DFT-PBEsol run on F6Pb2Sr (space group Immm), (001) surface plane, film thickness 6.2 Å finished: ionization energy = 6.1 eV
DFT-PBEsol run on CdInSSb (space group R3m), point defect Cu(Cd), site fraction 1/7 (remark: doubtful) finished: substitution energy = 0.9 eV
DFT-PBEsol run on I6InY, neutral point defect V(I) in a sheet, calculated in a cell of 32 atoms finished: electron affinity = 4.8 eV
DFT (r2SCAN) run on L12 Co3Ti, point defect Zn(Ti), site fraction 1/8 (remark: doubtful) finished: lattice constant a = 3.587 Å, mean distance from the doped site to its 12 nearest neighbours = 2.518 Å, change in volume per atom = 0.046 %
hybrid DFT (HSE06) run on GaTi3Zn2 (space group P4/mmm), (110) surface plane, film thickness 7.9 Å finished: density of states within about 0.2 eV of the Fermi level = 0.829 states/eV per atom
MACE-MPA-0 (machine-learned potential) run on AlV3 (space group P4/mmm), point defect Ti(V) (9-fold site), site fraction 1/24 finished: substitution energy = 0.0 eV
DFT (r2SCAN) run on MnCoPt4Ni8 (space group P-1) finished: net magnetic moment = 0.9 μB/atom
DFT (r2SCAN) run on AgPdZr4 (space group P4/mmm), (110) surface plane, film thickness 9.3 Å finished: work function = 3.7 eV
DFT-PBEsol run on Al2BiO6Ti (space group R3), point defect Ru(Ti), site fraction 1/4 finished: density of states within about 0.4 eV of the Fermi level = 0.299 states/eV per atom, spin polarisation near the Fermi level = 71.33 %, net spin moment of the cell = 2 μB, largest spin moment on one atom = 0.502 μB
DFT-PBEsol run on Sr2OsH6 (space group Fm-3m) finished: volume = 12 Å³/atom
DFT-PBEsol run on Pt3Rh (space group I4/mmm), (100) surface plane, film thickness 3.9 Å finished: surface energy = 2.4 J/m2
PET-OMAD-S (machine-learned potential) run on Ag2AuIn (space group I-4m2), point defect Cd(In), site fraction 1/8 finished: substitution energy = 0.0 eV
hybrid DFT (HSE06) run on V2TiO5 (space group Cmcm), (001) surface, 4.9 Å film finished: net magnetic moment = 0.5 μB/atom
PET-OMat-S (machine-learned potential) run on B4Fe3 (space group Immm), point defect Ga(B) (9-fold site), site fraction 1/20 finished: substitution energy = 2.5 eV
SevenNet-0 (machine-learned potential) run on MgPd7Te2 (space group Fmmm), point defect I(Te), site fraction 1/6 finished: substitution energy = 1.3 eV
DFT-PBEsol run on CdMgTe2 (space group R3m), (11-20) surface plane, film thickness 11.4 Å finished: surface energy = 0.3 J/m2
MACE-MPA-0+D3(BJ) (machine-learned potential) run on Al3As2Sb (space group P63mc), (10-10) surface, 10.7 Å film finished: surface energy = 0.7 J/m2
hybrid DFT (HSE06) run on Ge3SSe4Sn2 (space group Cm), point defect Tl(Sn) (next to 6 Se), site fraction 1/6 (remark: doubtful: it includes the strain energy of another functional's geometry) finished: substitution energy = -0.1 eV
DFT (r2SCAN) run on Al4AsInP4 (space group Imm2), (010) surface plane, film thickness 7.9 Å finished: electron affinity = 4.2 eV
DFT (r2SCAN) run on CePt (space group Cmcm), (110) surface plane, film thickness 3.6 Å finished: density of states within about 0.2 eV of the Fermi level = 1.186 states/eV per atom, spin polarisation near the Fermi level = 30.51 %, largest spin moment on one atom = 1.010 μB
SCAN+rVV10 run on C4Ta3Zr (space group R-3m), neutral point defect V(Ta) (site 1 of 2), calculated in a cell of 32 atoms finished: density of states within about 0.4 eV of the Fermi level = 0.250 states/eV per atom
PET-OMAD-S (machine-learned potential) run on NSc2 (space group I41/amd) finished: bulk modulus = 109 GPa
DFT-PBEsol run on CaLaPt4 (space group F-43m), point defect Ni(Pt), site fraction 1/16 finished: density of states within about 0.4 eV of the Fermi level = 0.594 states/eV per atom
DFT-PBEsol run on Ti5In4Ga (space group P4/mmm), (110) surface, 8.3 Å film finished: surface energy = 1.5 J/m2
DFT-PBEsol run on AlAu2CaGa, thin film exposing the (100) face, roughly 8 angstroms thick finished: lattice constant a = 4.135 Å, lattice constant b = 11.66 Å, mean distance to the nearest neighbour = 2.663 Å, height between the outermost atoms = 6.522 Å
DFT (LDA) run on MgCdZn2O4 (space group P-42m) finished: calculated widest gap near the Fermi level = 0.687 eV, calculated gap between filled and empty levels = 0.687 eV
DFT-PBEsol run on Al4In2P5Sb (space group Cm), neutral point defect P(Al) (site 4 of 4), supercell size: 36 atoms, reference: pure elements finished: formation energy = 2.7 eV
MACE-MPA-0 (machine-learned potential) run on Sc2AgGa2 (space group P4/mbm) finished: bulk modulus = 77 GPa
DFT-PBEsol run on BaFMnP (space group P4/nmm), neutral point defect V(F), calculated in a cell of 32 atoms finished: density of states within about 0.4 eV of the Fermi level = 0.640 states/eV per atom, net spin moment of the cell = 9.305 μB, largest spin moment on one atom = 1.330 μB
AM05 run on PbFCl-type lanthanum fluorosulfide finished: calculated widest gap near the Fermi level = 1.393 eV, calculated gap between filled and empty levels = 1.393 eV; vs experimental value: band gap 2.71 eV (powder, diffuse reflectance)
vdW-DF2 run on Pd2V, thin film exposing the (100) face, roughly 12 angstroms thick finished: calculated band gap = 0.0 eV
hybrid DFT (HSE06) run on Mg5Ni (space group P-62m) finished: density of states within about 0.4 eV of the Fermi level = 0.330 states/eV per atom